{"formula": "In2Ga3Sb5", "sg": "#119", "case": "(001) plane strained biaxially by +2.4%", "xc": "vdW-DF-cx", "mean atomic volume [Å³/atom]": 33}
{"formula": "Ge", "sg": "P43212", "measured": "volume = 20.45 Å³/atom (diffraction)", "xc": "PBEsol", "mean atomic volume [Å³/atom]": 20}
{"formula": "TiTaGe2", "sg": "Pmm2", "case": "-1% biaxial strain in the (100) plane", "xc": "MACE-MPA-0 (machine-learned potential)", "mean atomic volume [Å³/atom]": 16}
{"formula": "CsRb4", "sg": "#12", "xc": "PET-OMAD-S (machine-learned potential)", "mean atomic volume [Å³/atom]": 89}
{"formula": "sarcopside-type Ni3P2O8", "sg": "P21/c", "case": "+3% uniaxial strain along [010]", "measured": "unstrained Ni3P2O8 (P21/c): volume = 10.65 Å³/atom (diffraction)", "xc": "PBEsol", "mean atomic volume [Å³/atom]": 11}
{"formula": "LaY", "sg": "#187", "case": "under 4 GPa pressure", "xc": "PBE", "mean atomic volume [Å³/atom]": 32}
{"formula": "ZnHgTe2", "sg": "#115", "xc": "PBEsol", "mean atomic volume [Å³/atom]": 31}
{"formula": "MgMn6Sn6", "sg": "#191", "case": "ISPIN = 1", "xc": "PBE", "mean atomic volume [Å³/atom]": 17}
{"formula": "TaMoSe4", "sg": "#164", "xc": "PBE+D3(BJ)", "mean atomic volume [Å³/atom]": 21}
{"formula": "Sc4AlN5", "sg": "Immm", "case": "+2.4% biaxial strain in the (010) plane", "xc": "PBEsol", "mean atomic volume [Å³/atom]": 11}
{"formula": "marcasite-type ruthenium diarsenide", "sg": "#58", "measured": "volume = 16.61 Å³/atom (diffraction)", "xc": "LDA", "mean atomic volume [Å³/atom]": 16}
{"formula": "Zn2InAl3O8", "sg": "#8", "case": "(100) plane strained biaxially by -4.5%", "xc": "PBE", "mean atomic volume [Å³/atom]": 10}